monoclinic ordered Ge1.5Si1.5N4 [#6] | AM05 | calculated widest gap near the Fermi level: 3.108 eV | calculated gap between filled and empty levels: 3.108 eV
trigonal ordered InTe0.25Se0.5S0.25 [#156], zinc on the indium site (Zn(In)) (site 1 of 4), 1/16 substitution | PBE+D3(BJ) | lattice constant a: 4.050 Å | lattice constant c: 16.46 Å | mean distance from the doped site to its 4 nearest neighbours: 2.531 Å | change in volume per atom: -1.873 %
monoclinic ordered Sn0.75Ge0.25O2 [#3], indium on the tin site (In(Sn)) (site 1 of 3), 1/6 substitution | DFT-PBEsol | net spin moment of the cell: 1 μB | largest spin moment on one atom: 0.150 μB
orthorhombic tin(II) selenide [#62], free-standing 2D crystal, number of layers: 4 | r2SCAN+rVV10 | calculated band gap: 0.96 eV; vs experiment: SnSe (alpha phase, Pnma): band gap 1.4 eV (few layers, film, 6 layers, 4.2 K, scanning tunneling spectroscopy)
monoclinic tetratantalum hafnium pentacarbide (100) [#12], t_film = 4.6 Å | PET-MAD-S 1.6 (machine-learned potential) | surface energy: 3.97 J/m2
tetragonal FeCo3PtNi3 [#99] | DFT-PBE | calculated band gap: 0.00 eV
orthorhombic K3TaNb2O9 [#38], neutral oxygen vacancy (V(O)) (site 4 of 5), 30-atom simulation cell, with respect to the elemental phases | DFT-r2SCAN | formation energy: 5.98 eV
TaSnS3Se [Pm] | DFT-PBE | density of states within about 0.2 eV of the Fermi level: 0.395 states/eV per atom
In3P2As [Imm2], (010) surface, 6.4 Å film | RPBE | ionization energy: 4.89 eV
rhombohedral LiYS2 [#166] | DFT-PBEsol | calculated widest gap near the Fermi level: 1.801 eV | calculated gap between filled and empty levels: 1.801 eV
β-gallia (100) [#12], t_film = 17.7 Å | HSE06@PBE | calculated smallest direct gap: 4.207 eV; vs experiment: bulk Ga2O3 (β, monoclinic, C2/m): smallest direct gap 4.76 eV
monoclinic ordered CdS0.2Te0.8 [#8] | PBE+D4 | volume: 32.9 Å³/atom
RhO2 [P42/mnm], (100) surface, 8.9 Å film | DFT-PBE | density of states within about 0.2 eV of the Fermi level: 0.880 states/eV per atom
monoclinic Ti2CoCu (010) [#11], t_film = 7.5 Å | DFT-PBEsol (remark: doubtful: it includes the strain energy of another functional's geometry) | surface energy: 2.52 J/m2
cubic trigermanium tetranitride [#220], carbon on the nitrogen site (C(N)), 1/16 substitution | HSEsol | calculated widest gap near the Fermi level: 2.320 eV | calculated gap between filled and empty levels: 2.320 eV | net spin moment of the cell: 1 μB | largest spin moment on one atom: 0.407 μB
monoclinic ordered CdTe0.25S0.25Se0.5 [#8] | DFT-r2SCAN | hole mass (harmonic mean over directions): 0.276 m_e | energy of mixing from Cd2SSe and Cd2TeSe in the Cm structure: 13.26 meV/atom
rhombohedral AlB3Sb3As [#160] | DFT-PBEsol | volume: 19.4 Å³/atom
AgSO3F [C2/m], sheet, 2 layers | HSE06@PBE | electron affinity: 4.14 eV
Li2TaNbO6 [R3] | revPBE (remark: doubtful) | mean electron effective mass: 1.32 m_e
rhombohedral ordered Mg0.8Cd0.2O [#166] | HSE06@PBE | calculated band gap: 3.77 eV
trigonal TiMo7N8 [#156], carbon on the nitrogen site (C(N)) (site 2 of 4), 1/16 substitution | PET-MAD-S 1.6 (machine-learned potential) | substitution energy: 0.98 eV
W2S3Se [P2/m] | rVV10 | calculated band gap: 0.86 eV
hexagonal Y3Ag3Pb2Si [#189] | PET-MAD-S 1.6 (machine-learned potential) | elastic Debye temperature: 261.4 K
příbramite (copper antimony diselenide) [#62], (010) facet, t_film = 4.0 Å | DFT-PBE | electron affinity: 4.45 eV; vs experiment: CuSbSe2 (Pnma): electron affinity 3.84 eV (hydrazine solution-processed film, from valence band edge plus gap)
monoclinic ordered Cs2Te2.5Se0.5 [#8] | DFT-PBE | hole mass (harmonic mean over directions): 1.914 m_e | energy of mixing from Cs2Te3 and Cs2Se3 in the Cc structure: 20.76 meV/atom
orthorhombic MgNiF4 [#65], neutral magnesium vacancy (V(Mg)), supercell size: 24 atoms | HSEsol (remark: doubtful) | calculated widest gap near the Fermi level: 1.986 eV | net spin moment of the cell: 6.003 μB | largest spin moment on one atom: 1.786 μB
rhombohedral ordered Hf0.75Zr0.25N (11-20) [#166], t_film = 4.8 Å | DFT-PBE | density of states within about 0.2 eV of the Fermi level: 0.678 states/eV per atom
LiCrAsBr [P3m1], neutral Cr vacancy, 36-atom cell, from the pure elements | DFT-PBE | formation energy: 0.86 eV
Si3H, Sb substituting for Si (site 2 of 3) in a sheet, 1 in 24 | DFT-HSE06 (remark: doubtful) | net spin moment of the cell: 0.500 μB | largest spin moment on one atom: 0.010 μB
trigonal trimagnesium diphosphide (11-20) [#164], t_film = 12.4 Å | DFT-PBEsol | surface energy: 0.95 J/m2
monoclinic Bi3SbS3Te3 (010) [#8], t_film = 4.2 Å | DFT-PBE | ionization energy: 4.82 eV
cubic MoRuSi (110) [#216], t_film = 8.1 Å | DFT (LDA) | density of states within about 0.2 eV of the Fermi level: 0.750 states/eV per atom